Simulation summary

Task: estimate the HISS result for Ge<sub>3</sub>O<sub>8</sub>Zr (P2).
Answer: bulk modulus B 260 GPa

Q: What does MACE-MPA-0 (machine-learned potential) give for MnFeCo3Ni2Pd (P-1)?
A: The bulk modulus B is 180 GPa.

Task: estimate the PET-OMat-S (machine-learned potential) result for the Nb-Co-Ir compound Nb<sub>2</sub>Co<sub>3</sub>Ir<sub>3</sub> (Fmmm).
Answer: bulk modulus B 261 GPa

Task: estimate the DFT-PBEsol result for the Ca-Ru-Sn compound CaRuSn (P4/nmm).
Answer: bulk modulus B 60 GPa

Q: What does DFT-PBEsol give for Mg<sub>4</sub>Ag<sub>3</sub>Ge (magnesium silver germanide) (R-3m)?
A: The bulk modulus B is 68 GPa.

Q: What does PET-MAD-S 1.6 (machine-learned potential) give for ordered Ga<sub>0.4</sub>Al<sub>0.6</sub>As<sub>0.6</sub>Sb<sub>0.4</sub> (I-4m2)?
A: The bulk modulus B is 59 GPa.

Q: What does DFT-PBEsol give for LaCoAs<sub>2</sub> (lanthanum cobalt arsenide) (P4/nmm)?
A: The bulk modulus B is 97 GPa.

Q: What does PET-OMat-S (machine-learned potential) give for ScMnGe (I4/mmm)?
A: The bulk modulus B is 94 GPa.

Q: What does MACE-MPA-0 (machine-learned potential) give for the Rh-Pt-Cu-Ni compound RhPt<sub>2</sub>Cu<sub>4</sub>Ni (I4/mmm)?
A: The bulk modulus B is 168 GPa.

Task: estimate the MACE-MPA-0 (machine-learned potential) result for triclinic Cl8KRb2Sn2 (P-1, no. 2).
Answer: bulk modulus B 7 GPa

Task: estimate the PET-OMat-S+D3(BJ) (machine-learned potential) result for YAl2InN4 (P2/m).
Answer: bulk modulus B 200 GPa

Task: estimate the PET-OMat-S (machine-learned potential) result for the Sc-Ni-Cu compound ScNi<sub>2</sub>Cu<sub>4</sub> (I4/mmm).
Answer: bulk modulus B 138 GPa

Task: estimate the SevenNet-0 (machine-learned potential) result for the Zr-Ni-Pt compound ZrNiPt<sub>7</sub> (Fmm2).
Answer: bulk modulus B 218 GPa

Q: What does DFT-r2SCAN give for Zr5Ti3Pd2Au2 (Imm2)?
A: The bulk modulus B is 132 GPa.

Task: estimate the EAM (force field) result for the Pt-Ag compound Pt<sub>4</sub>Ag (C2/m).
Answer: bulk modulus B 213 GPa

Q: What does DFT-PBEsol give for the Sc-Ir-Ni compound Sc<sub>4</sub>IrNi<sub>2</sub> (R-3m)?
A: The bulk modulus B is 103 GPa.

Q: What does EAM (force field) give for Pt7Ag5 (P2/m)?
A: The bulk modulus B is 191 GPa.

Q: What does DFT-HSE06 give for Ba4SrCa2 (R-3m)?
A: The bulk modulus B is 10 GPa.

Task: estimate the PET-OMat-S (machine-learned potential) result for Rb2MgFeH6 (P-3m1).
Answer: bulk modulus B 21 GPa

Task: estimate the SevenNet-l3i5 (machine-learned potential) result for ordered La<sub>2</sub>TiN<sub>2</sub>Te<sub>1.5</sub>S<sub>0.5</sub> (Amm2).
Answer: bulk modulus B 57 GPa

Q: What does DFT-PBEsol give for the V-Ir-Au compound V<sub>6</sub>IrAu (Pm-3)?
A: The bulk modulus B is 234 GPa.

Q: What does DFT-PBEsol give for BeHg3Te3S (R3m)?
A: The bulk modulus B is 47 GPa.

Task: estimate the DFT-r2SCAN result for BaGa<sub>2</sub>Te<sub>4</sub> (barium gallium telluride) (Cccm).
Answer: bulk modulus B 23 GPa

Task: estimate the PET-OMAD-S (machine-learned potential) result for hexagonal Cd3SSeTe (P63mc, no. 186).
Answer: bulk modulus B 49 GPa

Q: What does DFT-PBEsol give for rock-salt LuSe (Fm-3m)?
A: The bulk modulus B is 94 GPa.

Q: What does DFT-PBEsol give for the Pt-Ga compound Pt<sub>5</sub>Ga<sub>3</sub> (Pbam)?
A: The bulk modulus B is 214 GPa.

Q: What does DFT-PBEsol give for La2ZnPtO6 (P21/c)?
A: The bulk modulus B is 165 GPa.

Q: What does DFT-r2SCAN give for HfFe2Ge (Fm-3m)?
A: The bulk modulus B is 215 GPa.

Task: estimate the PET-OMat-S (machine-learned potential) result for CrB<sub>4</sub> (chromium boride) (Immm).
Answer: bulk modulus B 275 GPa
Experimentally, CrB4 (Pnnm) has a bulk modulus of 232 GPa.

Q: What does SevenNet-0 (machine-learned potential) give for the Mg-Rh-Pt compound Mg<sub>3</sub>RhPt<sub>2</sub> (P-3m1)?
A: The bulk modulus B is 120 GPa.

Task: estimate the PET-OMat-S (machine-learned potential) result for the Y-Lu-Ru-Ni compound Y<sub>5</sub>LuRu<sub>4</sub>Ni<sub>2</sub> (I4/mmm).
Answer: bulk modulus B 100 GPa

Q: What does SevenNet-0 (machine-learned potential) give for the Ru-Au-Al compound Ru<sub>2</sub>AuAl<sub>3</sub> (P4/mmm)?
A: The bulk modulus B is 135 GPa.